{"compound": "InP", "system": "(110) surface slab, ~8 Å thick, outermost P replaced by N", "method": "PW91", "ionization potential [eV]": 4.87}
{"compound": "ZnMg₃Ge₄O₁₂", "space_group": "C2, no. 5", "method": "MACE-MPA-0 (machine-learned potential)", "GH [GPa]": 61.14, "aggregate Young's modulus Y (VRH) [GPa]": 155.9, "maximum phonon frequency at Γ (simulation cell) [cm-1]": 795.6, "E_mix (ref. MgGeO₃ and ZnGeO₃, both C2/c) [meV/atom]": 2.041, "Poisson's ratio (Hill)": 0.275, "vL (polycrystal) [km/s]": 6.603}
{"compound": "ordered Ge₀.₃Si₀.₇", "space_group": "C2, no. 5", "method": "DFT (PBE)", "calculated largest energy gap near the Fermi level [eV]": 0.606, "calculated E_gap (HOMO-LUMO) [eV]": 0.606, "lab value": "Ge0.3Si0.7 (alloy, amorphous): optical gap 1.5 eV (film, hydrogenated (a-SiGe:H), Tauc plot)"}
{"compound": "Zn₅CdTeS₂Se₃", "space_group": "Cm, no. 8", "method": "DFT-LDA", "electron band mass [mₑ]": 0.11}
{"compound": "NbWSSe3", "space_group": "Pmm2", "system": "V substituting for Nb (next to 4 S and 2 Se), 1 in 4", "method": "r²SCAN+rVV10", "remark": "doubtful: the cells may differ in a second way, such as a distortion that only some of them made, so their differences needn't come from the stated change", "DOS within ~0.4 eV of EF [states/eV per atom]": 0.368}
{"compound": "α-cristobalite SiO₂(001) slab", "space_group": "P4₁2₁2, no. 92", "system": "5.3 Å slab", "method": "BKS (force field)", "surface formation energy [J/m^2]": 3.13, "lab value": "SiO2 (phase not stated): mean surface energy 0.2577 J/m² (powder, filler surface in air, sum of dispersion and polar components, gravimetric wetting measurement)"}
{"compound": "HgSr", "space_group": "R-3m, no. 166", "method": "PBEsol+D3(BJ)", "calculated bandgap [eV]": 0.00}
{"compound": "ordered Ge₁.₅Si₁.₅N₄", "space_group": "Cc, no. 9", "system": "Al incorporated on the Ge sublattice (AlGe) (site 1 of 3), 1 out of 6", "method": "r2SCAN meta-GGA", "remark": "doubtful", "net μ_spin per cell [μB]": 0.500, "largest local magnetic moment (spin contribution) [μB]": 0.059}
{"compound": "antifluorite Li₂O(111) slab", "system": "5.3 Å slab", "method": "DFT (PBEsol)", "remark": "doubtful: it includes the strain energy of another functional's geometry", "surface formation energy [J/m^2]": 0.62}
{"compound": "AlRe₃", "space_group": "Cmcm, no. 63", "system": "Ga incorporated on the Al sublattice (GaAl), 1 out of 6", "method": "r2SCAN meta-GGA", "unit cell dimension a [Å]": 2.818, "length of lattice vector b [Å]": 11.05, "lattice parameter c [Å]": 7.554, "average of the 10 shortest interatomic distances from the doping site [Å]": 2.675, "ΔV_atom/V_atom [%]": 0.189}
{"compound": "Pb2SeTe", "space_group": "P4mm", "system": "(110) surface, 12.7 Å film", "method": "r2SCAN meta-GGA", "mean NN distance [Å]": 2.924, "film thickness (nucleus to nucleus) [Å]": 9.894, "closest atom–atom distance [Å]": 2.829}
{"compound": "TaVC₂(10-10) slab", "space_group": "R-3m, no. 166", "system": "3.6 Å slab", "method": "DFT (PBE)", "DOS within ~0.2 eV of EF [states/eV per atom]": 0.607}
{"compound": "AuCu", "space_group": "P-6m2", "system": "(11-20) surface, 5.7 Å film", "method": "PBEsol+D3(BJ)", "DOS within ~0.2 eV of EF [states/eV per atom]": 0.286}
{"compound": "Bi₄Sb₂Te₉", "space_group": "C2/m, no. 12", "method": "HSE06 hybrid DFT", "calculated Eg (direct) [eV]": 0.693}
{"compound": "Ba₆N₂AsP", "space_group": "Fm-3m, no. 225", "method": "DFT (PBEsol)", "cell volume per atom [Å3/atom]": 30.3}
{"compound": "CuCo₃(111) slab", "space_group": "Pm-3m, no. 221", "system": "4.1 Å slab", "method": "DFT (PBE)", "surface formation energy [J/m^2]": 1.78}
{"compound": "MoW₃Se₅STe₂", "space_group": "Pm, no. 6", "method": "DFT (PBE)", "mh* (harmonic average over directions) [mₑ]": 1.031}
{"compound": "Ti4InAlC2", "space_group": "P-6m2", "system": "B substituting for C, 1 in 8", "method": "DFT (PBEsol)", "unit cell dimension a [Å]": 3.084, "lattice parameter c [Å]": 13.87, "average of the 6 shortest interatomic distances from the doping site [Å]": 2.149, "ΔV_atom/V_atom [%]": 0.953}
{"compound": "ordered Mg₀.₅Zn₀.₅O(11-20) slab", "space_group": "P-6m2, no. 187", "system": "3.5 Å slab", "method": "HSE06@PBE", "calculated Eg (direct) [eV]": 4.170, "lab value": "Mg0.5Zn0.5O (alloy, P63mc): band gap 4.5 eV (film)"}
{"compound": "Au5Ag", "space_group": "C2/m", "system": "(100) surface, 7.2 Å film", "method": "WC", "DOS within ~0.2 eV of EF [states/eV per atom]": 0.365}
{"compound": "In4GaP3Sb2", "space_group": "R3m", "method": "DFT (PBEsol)", "cell volume per atom [Å3/atom]": 27.8}
{"compound": "ordered Ta₀.₅Nb₀.₅P", "space_group": "Cm, no. 8", "method": "SevenNet-l3i5 (machine-learned potential)", "GH [GPa]": 97.78, "aggregate Young's modulus Y (VRH) [GPa]": 252.7, "Poisson's ratio (Hill)": 0.292, "vL (polycrystal) [km/s]": 6.189, "aggregate shear-wave velocity VS [km/s]": 3.354, "θD from elastic constants [K]": 441.9}
{"compound": "NiAs-type BiNi(10-10) slab", "space_group": "P6₃/mmc, no. 194", "system": "3.6 Å slab", "method": "DFT-LDA", "DOS within ~0.2 eV of EF [states/eV per atom]": 1.380}
{"compound": "In₂Sc₃YN₆(100) slab", "space_group": "C2/m, no. 12", "system": "4.9 Å slab", "method": "DFT (PBEsol)", "work function [eV]": 4.23}